Simulation summary

BiAsTe3 (Fdd2)
functional: r²SCAN+rVV10
bulk modulus B: 21 GPa

magnesium indium technetium oxide MgIn₁₄TcO₂₄ (P-1)
functional: HSEsol
ΔEf: -1.75 eV/atom

As1 Ge1 S4 Zr2 (P-3m1)
functional: DFT-HSE06
average volume per atom: 26.0 Å³/atom

intermetallic NaTaPd₆ (P4/mmm), helium at an interstitial site
functional: DFT-r2SCAN
change in the cell's net magnetic moment due to a single helium interstitial: 0.00 μ_B

titanium iridium oxide Ti₂IrO₆ (P4₂/mnm)
functional: DFT-PBEsol
shear modulus of elasticity: 89 GPa
modulus of elasticity in tension: 237 GPa

lanthanum silver oxide LaAgO₃ (Pbcm)
functional: DFT-r2SCAN
average volume per atom: 15.0 Å³/atom

Ba10 Ca4 Mn1 Mo5 O30 (I4/m)
functional: r²SCAN+U
total magnetic moment per atom: 0.00 μ_B/atom

Pb2Ta2O7 (P2/c)
functional: DFT-r2SCAN
bulk modulus B: 118 GPa

erbium manganese aluminum oxide Er₈MnAl₇O₂₄ (P-1)
functional: r²SCAN0
remark: 4f moments left out; the magnetic order is undecided
total magnetic moment per atom: 0.10 μ_B/atom

Ba7 Ca8 Ni1 O32 (P1)
functional: PBE0
calculated band gap Eg: 4.08 eV

Dy3Ni3Cu (Cmcm)
functional: DFT-r2SCAN
average volume per atom: 18.1 Å³/atom

Gd1 Na1 O48 V16 Zn6 (P1)
functional: r²SCANh
calculated band gap Eg: 3.68 eV

cobalt manganese gold oxide CoMn₂AuO₆ (C2/m)
functional: r²SCAN+U
bulk modulus B: 104 GPa

silver telluride Ag₇Te₄ (P1)
functional: r²SCAN+rVV10
ΔEf: -0.06 eV/atom

TaW5TcO21 (P1)
functional: DFT-r2SCAN
ρ_calc: 6.46 g/cm3
E_hull (compound itself excluded from the hull): 15 meV/atom
cohesive energy (E_coh): 6.31 eV/atom

C3 La2 N6 (R-3c)
functional: DFT-r2SCAN
calculated smallest direct band-gap energy Eg,dir: 4.13 eV

cadmium zinc beryllium sulfide CdZnBe₃S₅ (P1)
functional: r²SCAN+rVV10
average volume per atom: 17.1 Å³/atom

intermetallic Rb₂Ti₃InBi₄ (R-3m)
functional: DFT-PBEsol
shear modulus of elasticity: 10 GPa
modulus of elasticity in tension: 27 GPa

lanthanum iridium boride La₄Ir₉B₂ (P-3m1), (10-10) facet
functional: r²SCAN+rVV10
γ_surf: 2.22 J/m^2

intermetallic Y₇Pt₃ (P6₃mc)
functional: DFT-r2SCAN
largest site-resolved magnetic moment: 0.21 μ_B
volume magnetization μ0M: 0.11 T
abs(P(EF)): 24 %

intermetallic Mg₃₂InBi₂₆ (P-31m)
functional: r²SCAN+rVV10
ΔEf: -0.25 eV/atom

sodium tantalum tungsten selenide Na₈Ta₂WSe₁₂ (Cc)
functional: r²SCAN+rVV10
shear modulus of elasticity: 8 GPa
modulus of elasticity in tension: 21 GPa

Cu2SiO4 (I41/amd)
functional: r²SCAN+U
ΔEf: -1.75 eV/atom

magnesium zinc tin telluride Mg₉Zn₁₀SnTe₂₀ (I-4), hydrogen at an interstitial site
functional: the study of a defect (r²SCAN, against HSE06's band edges, with one trapped carrier's self-interaction removed)
E_form (mid-gap Fermi level, growth conditions favoring the defect): 1.00 eV

La8 Li2 O26 Si6 (P-6)
functional: DFT-r2SCAN
self-trapped hole level depth: 2.93 eV
self-trapping energy EST of a hole: 1.36 eV

Ge1 Ni2 O14 Tc2 Te1 (P-31c)
functional: r²SCAN+U+rVV10
ρ_calc: 4.91 g/cm3
E_hull (compound itself excluded from the hull): 11 meV/atom

barium indium oxide Ba₃In₂O₆ (I4/mmm)
functional: DFT-HSE06
calculated smallest direct band-gap energy Eg,dir: 2.84 eV
calculated band gap with SOC: 2.10 eV
experiment: band gap 2.8 eV (tetragonal, powder)

lanthanum indium selenide LaInSe₂ (R-3m)
functional: r²SCAN+rVV10
bulk modulus B: 39 GPa

lead tin oxide PbSn₂O₆ (P4₂/mnm)
functional: DFT-r2SCAN
ΔEf: -1.55 eV/atom

Al2 Be1 C4 Si2 (P6₃/mmc)
functional: DFT-HSE06
ΔEf: -0.14 eV/atom

Cl1 Ga1 Mg1 S2 (P321)
functional: r²SCAN+rVV10
average volume per atom: 21.8 Å³/atom

Cs1 S3 Se3 (P1)
functional: DFT-HSE06
calculated band gap Eg: 2.07 eV